First-principles data

r2SCAN meta-GGA gives YWAs3 [P21/m] (-0.5% biaxial strain in the (001) plane) an energy relative to the unstrained structure of 0.365 meV per atom and a half-trace of the in-plane stress tensor (compression negative) of -0.349 GPa.
DFT (PBEsol) predicts that tetragonal UNCl [P4/nmm, #129] has an enthalpy of formation of -1.6 eV/atom.
DFT (PBEsol) gives ScTi4Al5 [P4/mmm] a magnetic moment per atom of 0.0 Bohr magnetons per atom.
MS0 predicts that Zr4ZnC2Bi [P-6m2] (+2% biaxial strain in the (10-10) plane) has a DOS within ~0.2 eV of E$_{F}$ of 0.544 states/eV per atom.
r2SCAN meta-GGA predicts that L12 Sn$_{3}$U (remark: not the ground state; doubtful) has a spin polarisation near the Fermi level of 24.86 %, a Hill shear modulus of 30.24 GPa, a modulus of elasticity (Hill average) of 77.88 GPa, a C11 of 95.25 GPa, a C12 of 44.03 GPa and a C44 of 33.79 GPa.
r2SCAN meta-GGA predicts that trigonal RbCuInF6 [P-31c] has an enthalpy of formation of -2.5 eV/atom.
r²SCANh gives tetragonal ZrGeO$_{4}$ [I4$_{1}$/a, #88] (+4.5% shear strain between [100] and [001]) a calculated E$_{g}$ of 5.5 eV.
DD-RSH-CAM predicts that orthorhombic CS$_{2}$ [Pnma, #62] has a calculated smallest direct gap of 6.097 eV.
MACE-MPA-0 (machine-learned potential) predicts that CoPtNi4 [C2/m] has a cell volume per atom of 12 Å³ per atom.
MS0 predicts that monoclinic MnGeO$_{4}$ [C2/m, #12] (remark: doubtful) has an electron effective mass m* of 0.99 m_0.
B3LYP gives orthorhombic Mg$_{2}$C$_{3}$ [Pnnm, #58] a calculated E$_{g}$ of 3.0 eV.
r2SCAN meta-GGA gives tetragonal SnCu$_{4}$Mg$_{3}$ [I4/mmm, #139] a cell volume per atom of 15 Å³ per atom.
DFT (PBEsol) gives rhombohedral GaNiF$_{6}$ [R$\bar{3}$, #148] (spins alternating (0001) planes) a DOS within ~0.4 eV of E$_{F}$ of 0.389 states/eV per atom, a maximum local spin moment of 0.822 Bohr magnetons and a relative energy E$_{rel}$ (FM-initialized state taken as zero) of 43.06 meV per Ni atom.
WC predicts that tetragonal AlBN$_{2}$ [P$\bar{4}$m2, #115] (-1.5% biaxial strain in the (110) plane) has an electron effective mass m* of 0.41 m_0.
rMS-RPBEl predicts that monoclinic Cr$_{2}$MoTaC$_{2}$ [Pm, #6] has a cell volume per atom of 11 Å³ per atom.
AM05 predicts that ZrCo3Ge2Si2 [Pm] has a DOS within ~0.2 eV of E$_{F}$ of 0.665 states/eV per atom.
r2SCAN meta-GGA predicts that Mn2N [Pbcn] (spins ferromagnetic) has a magnetic moment per atom of 1.7 Bohr magnetons per atom.
HSE06+BSE gives monoclinic C$_{3}$ClN [P2$_{1}$/m, #11] (at 1.5 GPa) a binding energy of the lowest zero-momentum exciton of 2.301 eV.
r²SCAN+D3(BJ) predicts that monoclinic PtVTiS$_{6}$ [Cm, #8] (-3% biaxial strain in the (010) plane) has a cell volume per atom of 18 Å³ per atom.
PET-OMat-S (machine-learned potential) gives trigonal Zn$_{2}$TlCsP$_{2}$ [P$\bar{3}$m1, #164] a Hill shear modulus of 18.80 GPa, a modulus of elasticity (Hill average) of 48.17 GPa, a C11 of 90.34 GPa, a C12 of 32.58 GPa, a C13 of 14.94 GPa and a C33 of 47.73 GPa.
r2SCAN meta-GGA gives Mo2IrNiSi2 [F-43m] a cell parameter a of 11.39 Å, a mass density of 8.972 g/cm³, an avg. NN distance r$_{NN}$ of 2.409 Å, a distance from iridium to the closest atom in its first coordination shell of 2.453 Å and a maximum first-shell Ir–neighbour separation r$_{max}$ of 2.566 Å.
MACE-MPA-0 (machine-learned potential) gives gamma-Ni$_{2}$SiO$_{4}$ (at 10 GPa) a cell volume per atom of 9 Å³ per atom. In experiments on Ni2SiO4 (Fd-3m) at ambient pressure, the volume is 9.30 Å³/atom (296 K, diffraction).
PET-OMat-S (machine-learned potential) predicts that tetragonal IrPtBaSi$_{2}$ [I$\bar{4}$m2, #119] has an enthalpy of formation of -0.8 eV/atom.
N12 predicts that orthorhombic ZnHg$_{2}$MgSe$_{4}$ [Ama2, #40] (remark: doubtful: it includes the strain energy of another functional's geometry) has a total energy with respect to the I$\bar{4}$2m-ordered phase of 9.230 meV per atom.
SCAN gives a sheet of Sb4S3Se3 (+2% biaxial strain in its plane) a harmonic average of the effective mass of holes over crystal directions of 0.414 m_0.
vdW-DF-C09 gives orthorhombic Ti$_{2}$S$_{2}$TeSe [Pmc2$_{1}$, #26] a DOS within ~0.4 eV of E$_{F}$ of 0.388 states/eV per atom.
DFT (PBEsol) predicts that cubic RuPbSrBaO$_{6}$ [F$\bar{4}$3m, #216] (remark: not the ground state) has a DOS within ~0.2 eV of E$_{F}$ of 0.225 states/eV per atom, a spin polarisation near the Fermi level of -47.16 % and a maximum local spin moment of 2.002 Bohr magnetons.
r2SCAN meta-GGA gives orthorhombic Au$_{3}$Zr [Pmmn, #59] (-3% biaxial strain in the (010) plane) a cell parameter a of 4.695 Å, a length of lattice vector b of 6.432 Å, a c-axis length of 4.768 Å, a mass density of 15.73 g/cm³, an avg. NN distance r$_{NN}$ of 2.851 Å and a distance from gold to the closest atom in its first coordination shell of 2.845 Å. Measurements on Au3Zr (Pmmn) find a = 4.802 Å (polycrystal, X-ray Rietveld refinement, on the paper's own axes).
DFT (PBEsol) predicts that post-perovskite Fe$_{2}$O$_{3}$ (-2.4% biaxial strain in the (001) plane) has a magnetic moment per atom of 1.2 Bohr magnetons per atom. Experiment gives unstrained Fe2O3 (γ, spinel with vacant octahedral sites, Fd-3m) a saturation moment per atom of 0.495 μB (per Fe8/3O4 formula unit).
PET-OMat-S (machine-learned potential) predicts that trigonal Al$_{3}$Ni$_{2}$Ru$_{4}$Ti$_{3}$ [P3m1, #156] has a lowest Γ-point phonon frequency excluding acoustic modes (imaginary reported as negative) of 100.3 cm^-1.
vdW-DF2 predicts that orthorhombic NiZr$_{2}$Si [Amm2, #38] has a DOS within ~0.4 eV of E$_{F}$ of 1.060 states/eV per atom.
DFT (PBEsol) gives rhombohedral Mg$_{2}$PbAs$_{2}$O$_{8}$ [R$\bar{3}$, #148] an enthalpy of formation of -1.8 eV/atom.